## BeOsGe (I4mm, #107)
GGA-PBEsol results
lowest ω_opt(Γ) (< 0 if imaginary): 179.3 cm-1
average high-frequency dielectric constant: 18.05
lattice thermal conductivity at 300 K, averaged over x, y and z: 27.67 W/(m·K)
lattice thermal conductivity perpendicular to the c axis at 300 K: 29.20 W/(m·K)
lattice thermal conductivity in the c direction at 300 K: 24.61 W/(m·K)
κl,avg (300 K, no isotope scattering): 31.43 W/(m·K)

## Ag2HgPbS2Te2 (Fmm2, #42)
r²SCAN results
electronic DOS in a window of about ±0.2 eV centered on the Fermi energy: 0.312 states/eV per atom

## VCr3B2 (Fmm2, #42), +1.6% uniaxial strain along [001], other dimensions held
HSE results
remark: without LO-TO splitting
highest optical phonon frequency at Γ: 704 cm-1

## SnSe2 (I-42d)
SCAN+rVV10 results
remark: doubtful: it relaxed to a cell whose proportions differ from the given one's by over 8%
atomic volume: 30.3 Å³/atom
experiment: SnSe2 (P-3m1): volume 25.64 Å³/atom (diffraction)

## La4O (Pm-3m, #221), -0.8% biaxial strain in the (110) plane
PET-OMat-S (machine-learned potential) results
strain-induced change in total energy: 0.997 meV/atom
average in-plane stress (tensile positive): -0.707 GPa

## RbKNaSb (P63mc)
r²SCAN results
ΔEf: -0.57 eV/atom

## Ti2RuRh (Fm-3m)
PET-OMAD-S (machine-learned potential) results
remark: without LO-TO splitting
highest optical phonon frequency at Γ: 256 cm-1

## AuGeAs2 (C2/m), at 10 GPa
HSE results
electronic DOS in a window of about ±0.2 eV centered on the Fermi energy: 0.266 states/eV per atom
average Fermi velocity: 10.65 10⁵ m/s

## CuGaW2O6 (R3, #146), +0.8% biaxial strain in the (0001) plane
HSE results
computed Eg: 0.00 eV

## CaPdGe (P63/mmc, #194)
rev-vdW-DF2 results
remark: doubtful: it includes the strain energy of another functional's geometry
ΔEf: -0.71 eV/atom

## Cd4SSe3 (Pmn21)
LDA results
remark: doubtful: it includes the strain energy of another functional's geometry
ΔEf: -0.55 eV/atom

## La6AsP3Se2 (C2), +2.4% biaxial strain in the (100) plane
LDA results
atomic volume: 27.5 Å³/atom

## KAsTe2 (R3m, #160)
r²SCAN results
average electron effective mass: 0.14 m0

## YScIn2N4 (P2/m, #10), +1.2% biaxial strain in the (001) plane
r²SCAN results
atomic volume: 13.1 Å³/atom

## ordered TiS1.5Te0.5 (P3m1, #156)
r2SCAN+rVV10 results
atomic volume: 21.6 Å³/atom

## LiVI3 (P63/mmc, #194)
PBEsol+SOC results
remark: not the ground state
net magnetic moment μ: 0.60 μB/atom

## BeAl2Te2Se2 (P1, #1)
PET-OMat-S (machine-learned potential) results
transverse sound velocity vt of the polycrystalline aggregate: 2.432 km/s
Debye temperature ΘD from the average sound velocity: 270.2 K

## Na2PtSe2 (Cmc21, #36)
r²SCAN results
remark: without LO-TO splitting
highest optical phonon frequency at Γ: 227 cm-1

## YInSbAsO8 (I-4m2, #119)
r²SCAN results
average electron effective mass: 0.34 m0

## PtAu2Cu4 (I4/mmm)
EAM (force field) results
remark: doubtful: it relaxed to a cell whose proportions differ from the given one's by over 8%
c44: 46.60 GPa
Poisson's ratio (Hill): 0.377
longitudinal wave velocity of the polycrystalline aggregate: 3.365 km/s
transverse sound velocity vt of the polycrystalline aggregate: 1.494 km/s
Debye temperature ΘD from the average sound velocity: 204.1 K

## scheelite lutetium niobate
HSE results
atomic volume: 11.9 Å³/atom

## ordered TaW0.5Mo0.5 (Fm-3m, #225)
r²SCAN results
atomic volume: 16.7 Å³/atom

## Sr2AlVO6 (Fm-3m, #225)
PET-MAD-S 1.6 (machine-learned potential) results
Hill shear modulus: 126.7 GPa
Hill Young's modulus EH: 309.2 GPa
Poisson's ratio (Hill): 0.220
longitudinal wave velocity of the polycrystalline aggregate: 8.159 km/s
transverse sound velocity vt of the polycrystalline aggregate: 4.887 km/s
Debye temperature ΘD from the average sound velocity: 725.3 K

## TaNbSi2C4 (P3m1)
PET-OMat-S (machine-learned potential) results
atomic volume: 12.4 Å³/atom